{"formula": "thiospinel MnCr2S4", "xc": "rev-vdW-DF2", "a [Å]": 9.977, "observed": "a = 10.06 Å (spinel)"}
{"formula": "pyrite FeS2", "xc": "B3LYP", "a [Å]": 5.546, "observed": "a = 5.417 Å (pyrite)"}
{"formula": "LiFePO4", "sg": "Pnma", "xc": "PBE+U", "cell volume per atom [Å^3/atom]": 10.8, "observed": "volume 10.40 Å³/atom (293 K, diffraction)"}
{"formula": "Heusler Fe2MnSi", "xc": "PBE+D3", "formation enthalpy [eV per atom]": -0.42}
{"formula": "cubic Nb3Sn", "xc": "PBE+D3", "cell volume per atom [Å^3/atom]": 18.1, "observed": "volume 18.49 Å³/atom (diffraction)"}
{"formula": "calcite-type GaBO3", "sg": "R-3c", "xc": "optB86b-vdW", "formation enthalpy [eV per atom]": -2.27}
{"formula": "bcc K", "xc": "BLYP", "remark": "from a calculation that gave no moduli", "elastic modulus C11 [GPa]": 3.4, "elastic modulus C12 [GPa]": 3.1, "elastic modulus C13 [GPa]": 3.1, "elastic modulus C33 [GPa]": 3.4, "elastic modulus C44 [GPa]": 2.3, "elastic modulus C66 [GPa]": 2.3, "observed": "C11 4.16 GPa (6 K), C12 3.14 GPa (bcc, single crystal, 298 K), C44 1.9 GPa (cubic, single crystal, 298 K, adiabatic)"}
{"formula": "marcasite CrSb2", "xc": "optB88-vdW", "Cr spin magnetic moment ms [μB]": 2.63, "observed": "ordered moment 1.94 μB (marcasite, for Cr, neutron diffraction)"}
{"formula": "Li4GeS4", "sg": "Pnma", "xc": "vdW-DF3-opt2", "calculated E_gap [eV]": 2.33, "observed": "band gap 4.13 eV (orthorhombic)"}
{"formula": "beta-CoAl", "xc": "revPBE+D3", "cell volume per atom [Å^3/atom]": 11.0}
{"formula": "Lu5In3", "sg": "P63/mcm", "xc": "HSE06+D3", "cell volume per atom [Å^3/atom]": 26.0}
{"formula": "kieserite-type FeSO4·H2O", "xc": "LDA", "cell volume per atom [Å^3/atom]": 9.4, "observed": "volume 10.12 Å³/atom (diffraction)"}
{"formula": "B2 MgAg", "sg": "Pm-3m", "xc": "RPBE", "a [Å]": 3.381, "observed": "a = 3.31 Å (β', powder, 295 K, slightly Ag-rich, 17.34 wt% Mg, X-ray diffraction)"}
{"formula": "Eu", "sg": "Im-3m", "xc": "r²SCAN", "longitudinal sound velocity [km/s]": 2.20, "transverse sound velocity [km/s]": 1.29, "T_Debye [K]": 118, "observed": "Eu (phase not stated): Debye temperature 118 K (low-temperature limit (0 K))"}
{"formula": "Rb2In2(Te4O10)(TeO3)2", "sg": "P-1", "xc": "B3LYP", "a [Å]": 5.882, "b-axis lattice constant [Å]": 7.837, "c-axis lattice parameter [Å]": 11.383, "unit-cell parameter α [degrees]": 79.80, "angle β between lattice vectors a and c [degrees]": 89.66, "unit cell angle ∠(a, b) [degrees]": 72.61}
{"formula": "CdI2-type NiTe2", "xc": "HSE06+D3", "remark": "D3 may have made this false", "a [Å]": 3.805, "c-axis lattice parameter [Å]": 5.047, "observed": "a = 3.843 Å (CdI2 type, X-ray powder diffraction)"}